1. antiperovskite SnCa3O (space group Pm-3m), substitutional Br on the O site (Br(O)), sublattice concentration 1/8: HSE (remark: doubtful: it includes the strain energy of another functional's geometry) energy of substitution 5.2 eV
2. ZnCdSSe (space group Pmn21), (1 1 0) surface plane, 14.0-Å-thick slab: PBEsol+D3 calculated direct band gap 1.628 eV; vs experimental value: Cd0.5Zn0.5S0.5Se0.5 (wurtzite, P63mc): band gap = 2.45 eV (film, 300 K, optical transmission)
3. dicesium plutonyl tetrachloride (space group C2/m), (0 0 1) surface plane, 11.8-Å-thick slab: HSE maximum local spin moment 1.671 μ_B
4. HfTaPt2Si2 (space group Pmn21): vdW-DF3-opt1 E_form -0.9 eV atom⁻¹
5. PdSrSi3 (space group I4mm): GGA-PBEsol DOS near EF (about ±0.4 eV) 0.325 states/eV per atom
6. ZnCaBa (space group I4mm), (1 0 0) surface plane, 13.5-Å-thick slab: HSE work function 2.7 eV
7. w-boron nitride, substitutional Sb on the B site (Sb(B)), sublattice concentration 1/24: DD-RSH-CAM calculated largest eigenvalue gap in the neighborhood of the Fermi level 4.001 eV, calculated highest occupied to lowest unoccupied eigenvalue gap 2.642 eV; vs experimental value: undoped BN (phase not stated): band gap = 6.4 eV (300 K, indirect)
8. MgZn5B2N6 (space group I4/mmm): r²SCAN calculated bandgap energy 0.0 eV
9. CoNi2Se4 (space group C2/m), (010) surface, 9.0 Å film: GGA-PBEsol DOS near EF (about ±0.2 eV) 0.610 states/eV per atom
10. ZnRhSb (space group F-43m): GGA-PBEsol DOS near EF (about ±0.2 eV) 0.543 states/eV per atom, Fermi velocity averaged over the Fermi surface 7.816 10⁵ m/s, Voigt–Reuss–Hill shear modulus 21.32 GPa, VRH Young's modulus 60.51 GPa, elastic tensor component C11 146.7 GPa, elastic tensor component C12 113.0 GPa
11. monoclinic GaTe (space group C2/m): GLLB-SC calculated direct band gap 1.636 eV; vs experimental value: band gap = 1.66 eV (298 K)
12. Hf3Sc5N8 (space group R-3m): GGA-PBEsol DOS near EF (about ±0.4 eV) 0.190 states/eV per atom
13. BiCuBa (space group P-6m2), (11-20) surface plane, 11.6-Å-thick slab: HISS CBM depth below vacuum 3.0 eV
14. AISe (space group R3m), (11-20) surface plane, 8.6-Å-thick slab: GGA-PBEsol ionization potential 5.5 eV
15. InLa3Mg2 (space group C2/m), substitutional Ge on the In site (Ge(In)), sublattice concentration 1/4: r2SCAN+SOC DOS near EF (about ±0.4 eV) 0.862 states/eV per atom
16. BiAgSrSe3 (space group P21/m), (0 1 0) surface plane, 8.4-Å-thick slab: LDA calculated direct band gap 1.287 eV
17. Ga2PBi (space group I-42d), (1 1 0) surface plane, 10.4-Å-thick slab: GGA-PBEsol ionization potential 4.6 eV
18. BaNiSi (space group Cmce), (001) surface, 7.5 Å film: r²SCAN specific surface energy 1.2 J/m^2
19. AlLuY2O6 (space group R-3), neutral vacancy on the Y sublattice (V(Y)), periodic cell with 30 atoms: PBEsol+SOC (remark: doubtful: the moment doesn't fit the electron count, so bands are partly filled on this k-mesh) total spin magnetic moment of the cell 2.345 μ_B, maximum local spin moment 0.445 μ_B, magnitude of the largest atomic orbital magnetic moment 0.056 μ_B
20. AuHf4SiC2 (space group Amm2): EV93 DOS near EF (about ±0.4 eV) 0.445 states/eV per atom
21. titanium monosilicide (space group Cmmm), (1 0 0) surface plane, 9.0-Å-thick slab: r²SCAN average nearest-neighbor distance 2.635 Å, film thickness (nucleus to nucleus) 7.373 Å, closest atom–atom distance 2.612 Å
22. CuRh4Zr5 (space group P4/mmm), (1 1 0) surface plane, 9.3-Å-thick slab: r²SCAN work function 3.8 eV
23. AgIn4 (space group I4/m), (100) surface, 6.9 Å film: WC (remark: doubtful) DOS near EF (about ±0.2 eV) 0.479 states/eV per atom
24. TlK2PO4 (space group I-42m): GGA-PBEsol average electron effective mass 0.94 m0